We ran PBEsol on Zr3NiGe2Si2 in Pmm2, no. 25 (at 5 GPa) and found that its DOS near E_F (about ±0.2 eV) is 0.384 states/eV per atom.
We ran r2SCAN on ordered ScZn2.5Hg0.5 in Amm2, no. 38 and found that its DOS near E_F (about ±0.2 eV) is 0.452 states/eV per atom.
When Ti5WCu4 in P4/mmm, no. 123 is calculated with PBEsol, the DOS near E_F (about ±0.2 eV) is 1.020 states/eV per atom, the near-E_F spin polarization is 0.67 % and the highest spin magnetic moment among all atomic sites is 0.592 μ_B.
When Co3Au3Sn2 in Pm (on the lattice of Co3Cu3Sn2) is calculated with HSE06, the DOS near E_F (about ±0.2 eV) is 0.373 states/eV per atom.
When Ir3Au5 in P4/mmm, no. 123 (at the lattice parameters of Ir3Rh5) is calculated with PBEsol, the DOS near E_F (about ±0.2 eV) is 1.038 states/eV per atom.
When HfPd2In in P4/mmm (-0.8% biaxial strain in the (001) plane) is calculated with LDA, the DOS near E_F (about ±0.2 eV) is 0.498 states/eV per atom, the average Fermi velocity is 4.217 10⁵ m/s, the energy difference ΔE with respect to the unstrained lattice is 1.445 meV/atom and the average in-plane normal stress (+ tensile, − compressive) is -1.488 GPa.
When Pt3Pd4Cu in I4/mmm, no. 139 (at 15 GPa) is calculated with PBEsol, the DOS near E_F (about ±0.2 eV) is 1.285 states/eV per atom.
When LaIr3Ni2 in P6/mmm, no. 191 is calculated with HSE06, the DOS near E_F (about ±0.2 eV) is 0.489 states/eV per atom.
When Heusler Co2FeSi (uniaxial strain ∥ [111]: -1.5%) is calculated with PBEsol+SOC, the DOS near E_F (about ±0.2 eV) is 1.188 states/eV per atom, the highest spin magnetic moment among all atomic sites is 2.651 μ_B and the maximum magnitude of the site-projected orbital moment is 0.066 μ_B. Experimentally, unstrained Co2FeSi (L2_1 full Heusler, Fm-3m) has an ordered moment of 2.6 μB (for Fe, 300 K, XMCD at L2).
We ran BEEF-vdW on NiCo2 in Fd-3m, no. 227 (at the lattice parameters of RhCo2) and found that its DOS near E_F (about ±0.2 eV) is 1.534 states/eV per atom, its near-E_F spin polarization is -80.52 %, its Hill shear modulus is 59.99 GPa, its VRH Young's modulus is 155.8 GPa, its c11 is 193.8 GPa and its c12 is 96.31 GPa.
We ran r2SCAN on Ga3BP2Sb2 in Cm, no. 8 (+1.5% [100]/[010] shear strain) and found that its DOS near E_F (about ±0.2 eV) is 0.025 states/eV per atom, its energy difference ΔE with respect to the unstrained lattice is 0.806 meV/atom and its stress in shear is 0.807 GPa.
We ran r2SCAN on Cr7Ir in P4/mmm (remark: doubtful) and found that its DOS near E_F (about ±0.2 eV) is 0.693 states/eV per atom, its near-E_F spin polarization is 89.11 % and its highest spin magnetic moment among all atomic sites is 2.952 μ_B.
We ran r²SCAN+SOC on Pd2Ni3In2 in C2/m, no. 12 and found that its DOS near E_F (about ±0.2 eV) is 0.676 states/eV per atom.
When VWB4 in Pmmm (+2% uniaxial strain along [100], other dimensions held) is calculated with r2SCAN, the DOS near E_F (about ±0.2 eV) is 0.423 states/eV per atom, the energy difference ΔE with respect to the unstrained lattice is 6.420 meV/atom and the σ (uniaxial, tension positive) is 12.20 GPa.
When CaCu4P2 in Cmmm, no. 65 is calculated with MS-PBEl, the DOS near E_F (about ±0.2 eV) is 0.276 states/eV per atom.
When LaYSbBi in R3m, no. 160 (uniaxial strain ∥ [11-20]: -1%) is calculated with r2SCAN, the DOS near E_F (about ±0.2 eV) is 0.107 states/eV per atom, the energy difference ΔE with respect to the unstrained lattice is 0.749 meV/atom and the σ (uniaxial, tension positive) is -0.710 GPa.